Computed values

AuAlTe2 in R3m, (11-20) surface, 6.7 Å film; vdW-DF-cx; work function Φ: 4.68 eV
MoReS3Se in Pm, sheet, 2 layers; LDA (remark: doubtful); work function Φ: 4.40 eV
Pd$_2$BiSb in P$\bar{6}$m2, (11$\bar{2}$0) face, 4.2 Å thick layer; PW91; work function Φ: 3.93 eV
HfTiGe2Si2 in F222, (110) surface, 4.3 Å film; r2SCAN; work function Φ: 4.12 eV
NiAs-type CrSb in P63/mmc, (10-10) surface, 13.5 Å film; AM05; work function Φ: 4.60 eV
Au$_2$In$_3$Sn in R3m, (11$\bar{2}$0) face, 7.0 Å thick layer; PBEsol; work function Φ: 4.30 eV
bcc Sr, (001) face, 21.0 Å thick layer; LDA; work function Φ: 2.66 eV [observed: Sr (phase not stated): work function = 2.59 eV (polycrystal, not well substantiated, thermionic)]
CaN$_2$ in I4/mmm, (100) face, 5.4 Å thick layer; PBE; work function Φ: 2.60 eV
Ru$_3$Cu in P$\bar{6}$m2, (11$\bar{2}$0) face, 5.4 Å thick layer; PBE; work function Φ: 4.37 eV
InGaS3 in C2/m, (001) surface, 14.0 Å film; LDA; work function Φ: 5.70 eV
Ni2GeSi, (010) film, about 12 Å thick (on the ordered crystal's own axes), with Ta for the outermost Ge; r2SCAN; work function Φ: 4.47 eV
body-centered cubic Nb, (110) face, 6.9 Å thick layer; SCAN; work function Φ: 4.67 eV [observed: work function = 4.63 eV ((110) face)]
Sb$_2$Te$_3$, arsenic dopant on a tellurium site ($\mathrm{As_{Te}}$) (6-fold site) in a sheet, with 16.7% arsenic and -2% equibiaxial strain in the sheet plane; r²SCAN+D3(BJ); work function Φ: 5.04 eV
Co$_6$Cu in R$\bar{3}$m, (11$\bar{2}$0) face, 6.1 Å thick layer; PBEsol; work function Φ: 4.61 eV
CSi$_2$ in P$\bar{3}$m1, (10$\bar{1}$0) face, 5.5 Å thick layer; rev-vdW-DF2; work function Φ: 4.86 eV
Ti$_2$PtNiSi$_2$ in P2$_1$/m, (010) face, 5.6 Å thick layer; PBEsol; work function Φ: 4.58 eV
Hf$_2$CO in R$\bar{3}$m, (10$\bar{1}$0) face, 3.7 Å thick layer; PBE; work function Φ: 3.64 eV
NiSi in Pmmn, (010) face, 9.8 Å thick layer; PBEsol; work function Φ: 4.97 eV [observed: NiSi (Pnma): work function = 4.84 eV (approximate value)]
C49 TiSi$_2$ in Cmcm, (001) face, 5.3 Å thick layer; PBE; work function Φ: 4.43 eV [observed: TiSi2 (Fddd): work function = 3.95 eV]
CeFeNiSi in Cmcm, (001) face, 8.0 Å thick layer; PBE (remark: doubtful); work function Φ: 3.82 eV
TiSnS$_2$Se$_2$ in Pm, isolated sheet, layer count 2; optB88-vdW (remark: doubtful); work function Φ: 6.15 eV
SnSiC$_2$ in P6$_3$mc, (10$\bar{1}$0) face, 14.5 Å thick layer; PBE; work function Φ: 4.99 eV
Ca$_2$SnGe, (010)-oriented film, about 9 Å thick, orientation given in the ordered crystal's axes, with strontium in place of the outermost calcium; PBEsol; work function Φ: 3.21 eV
Ta$_2$NbGe$_6$ in C222, (001) face, 13.5 Å thick layer; PW91; work function Φ: 4.38 eV
W2MoN3 in Cm, (010) surface, 4.3 Å film; PBE; work function Φ: 4.30 eV
MgCuAl$_2$ in Cmcm, (001) face, 7.1 Å thick layer; r2SCAN; work function Φ: 4.08 eV
NiClI in R3m, isolated sheet, layer count 2; optB88-vdW (remark: doubtful); work function Φ: 4.77 eV
trigonal Te in P3$_1$21, (0001) face, 21.8 Å thick layer; LDA; work function Φ: 5.00 eV [observed: Te (P3121): work function = 4.73 eV (approximate, photoelectric threshold)]
ScTaC$_2$ in R$\bar{3}$m, (11$\bar{2}$0) face, 6.4 Å thick layer; PBE; work function Φ: 3.48 eV
Pt$_3$Au$_2$Cu in C2/m, (100) face, 4.2 Å thick layer; PBEsol; work function Φ: 5.54 eV
Hf6Al2CN in C2/m, (110) surface, 6.3 Å film; revPBE; work function Φ: 2.83 eV
NbNi$_2$Al in Fm$\bar{3}$m, (110) face, 8.4 Å thick layer; LDA; work function Φ: 4.20 eV